compound & space group & theory & remark & calculated VBM–CBM gap [eV] & experimental value \\
\hline
Fe2AlB2 & P4/mbm & r2SCAN meta-GGA & - & 0.0 & Fe2AlB2 (Cmmm): band gap = 0 eV (metallic, no gap) \\
Ti2V3W & R-3m & HSE12s & doubtful: it relaxed to a cell whose proportions differ from the given one's by over 8% & 0.0 & - \\